Calculated properties

| formula | space group | case | theory | remark | result | measured |
|---|---|---|---|---|---|---|
| Ti2PN | P4/mmm, tetragonal | - | SCAN | - | DOS within ~0.2 eV of EF 0.559 states/eV per atom; mean magnitude of the group velocity on the Fermi surface 5.430 10⁵ m/s | - |
| TiO2 | P3_221, trigonal | +0.8% biaxial strain in the (0001) plane | DFT (PBE) | doubtful | hole effective mass (harmonic mean over directions) 1.721 m_e | unstrained TiO2 (anatase, I41/amd): hole mass = 0.8 m_e |
| ZrGe2SiO8 | C2, monoclinic | +3% biaxial strain in the (001) plane, other dimensions held | DFT (PBEsol) | - | nearest-neighbor distance averaged over all atoms 1.712 Å; minimum distance from Ge to its nearest neighbors 1.737 Å; longest Ge–X distance (X = first-shell neighbor) 1.750 Å | - |
| MoNbN2 | P-3m1, trigonal | -3% uniaxial strain along [0001] | r2SCAN meta-GGA | doubtful | strain energy per atom 21.29 meV per atom | - |
| Ga3AsSb2 | Imm2, orthorhombic | +1.6% biaxial strain in the (001) plane | PBE+D3(BJ) | - | mean atomic volume 27.6 Å3/atom | - |
| AuInK6S4 | R-3, rhombohedral | - | DFT (PBEsol) | - | calculated bandgap energy 0.77 eV | - |
| MgZnO2 | P3m1 | +1% biaxial strain in the (11-20) plane | rigid-ion Morse (force field) | without LO-TO splitting | highest-frequency Γ mode without LO–TO splitting 632 1/cm | - |
| AlGaSb2 | P3m1, trigonal | +1% uniaxial strain along [1-100] | DFT-LDA | - | mean transverse strain ε_trans -0.237 % | - |
| GaN | - | +1.2% biaxial strain in the (0001) plane | DFT (PBE) | - | out-of-plane strain ε⊥ for the (0001) orientation -0.525 % | - |
| B2 AlCo | Pm-3m, cubic | +2% biaxial strain in the (001) plane | DFT (PBEsol) | - | mean atomic volume 11.6 Å3/atom | - |
| Fe2Co2Ni | C2/m | at 5 GPa | DFT (PBE) | - | longest Ni–X distance (X = first-shell neighbor) 2.491 Å; volume change -2.463 % | - |
| TiWAl6 | P4/mmm | -0.8% biaxial strain in the (001) plane | DFT (PBE) | - | mean atomic volume 15.2 Å3/atom | - |
| InBNP | P3m1, trigonal | - | DFT (PBEsol) | - | mean atomic volume 13.7 Å3/atom | - |
| NiFe2 | P-3m1, trigonal | - | revPBE | - | DOS within ~0.2 eV of EF 1.194 states/eV per atom; mean magnitude of the group velocity on the Fermi surface 2.717 10⁵ m/s; spin polarisation of the electronic states near the Fermi level -53.26 %; maximum spin magnetic moment on a single atom 2.487 μ_B | - |
| L1₀-ordered AgAu | - | - | DFT (PBE) | - | ab-plane ρ × λ 8.844 10⁻¹⁶ Ω m²; ρ × λ parallel to the c axis 10.28 10⁻¹⁶ Ω m²; VRH Poisson's ratio 0.390; longitudinal wave speed cL in a polycrystal 3.258 km/s; transverse acoustic velocity vT in polycrystalline form 1.384 km/s; Debye temperature (elastic) 178.4 K | - |
| CoRu2PtSi4 | Pm, monoclinic | - | DFT (PBE) | - | DOS within ~0.2 eV of EF 0.286 states/eV per atom; spin polarisation of the electronic states near the Fermi level -3.76 %; maximum spin magnetic moment on a single atom 0.238 μ_B | - |
| kesterite-type SnZnCu2S4 | - | +3.38% shear strain between [100] and [001] | DFT-LDA | - | calculated smallest valence-to-conduction band gap at the same k-point 0.158 eV | - |
| ReSSe | P-6m2, hexagonal | - | DFT-LDA | - | mean atomic volume 17.5 Å3/atom | - |
| Ga4P3Sb | R3m, rhombohedral | - | DFT (PBEsol) | - | lowest Γ-point phonon frequency excluding acoustic modes (imaginary reported as negative) 43.25 1/cm | - |
| Ga3GdO6 | Cm, monoclinic | +3.6% biaxial strain in the (001) plane | MACE-MPA-0+D3(BJ) (machine-learned potential) | - | strain energy per atom 22.57 meV per atom; mean in-plane stress σ∥ (positive = tensile) 7.910 GPa | - |
| Sb2PAs | P213 | - | PET-OMAD-S (machine-learned potential) | - | mean atomic volume 27.2 Å3/atom | - |
| PtK2SeS | Pmmm, orthorhombic | -1.6% biaxial strain in the (001) plane | DFT-LDA | - | calculated smallest valence-to-conduction band gap at the same k-point 1.558 eV | - |
| Ti2SrBaO6 | P4/mmm, tetragonal | - | MACE-MPA-0+D3(BJ) (machine-learned potential) | - | heat of formation -3.35 eV/atom | - |
| GaAs | P6_3/mmc, hexagonal | - | r2SCAN+D3(BJ) | - | DOS within ~0.2 eV of EF 0.378 states/eV per atom; mean magnitude of the group velocity on the Fermi surface 8.199 10⁵ m/s; energy difference ΔE with respect to the zincblende phase 408.0 meV per atom | - |
| IrCo3GeSi3 | R3 | - | DFT (PBE) | - | bulk modulus 209 GPa | - |
| NiCoRuTa | F-43m, cubic | - | PET-OMat-S (machine-learned potential) | - | heat of formation -0.03 eV/atom | - |
| PdTh | Pnma, orthorhombic | +0.5% biaxial strain in the (001) plane | DFT (PBEsol) | - | mean atomic volume 23.6 Å3/atom | unstrained PdTh (Pnma): volume = 24.25 Å³/atom (diffraction) |
| PbCd2O4 | Pbam, orthorhombic | - | r2SCAN meta-GGA | - | mean atomic volume 13.5 Å3/atom | - |
| ZnCdS2 | P3m1, trigonal | - | Stillinger-Weber (force field) | - | mean atomic volume 22.2 Å3/atom | - |
| Cu2Ni2Co | I4/mmm, tetragonal | - | MACE-MPA-0 (machine-learned potential) | - | heat of formation 0.09 eV/atom | - |
| Pt10HfCa | P6/mmm, hexagonal | - | PET-OMat-S (machine-learned potential) | - | shear modulus (VRH average) 69.11 GPa; Hill-averaged Young's modulus 184.8 GPa; stiffness matrix element C11 273.2 GPa; stiffness matrix element C12 147.6 GPa; stiffness matrix element C13 127.8 GPa; stiffness matrix element C33 348.4 GPa | - |
| B2 ScMg | Pm-3m, cubic | started as CsCl type | r2SCAN meta-GGA | doubtful: it includes the strain energy of another functional's geometry | heat of formation -0.06 eV/atom | - |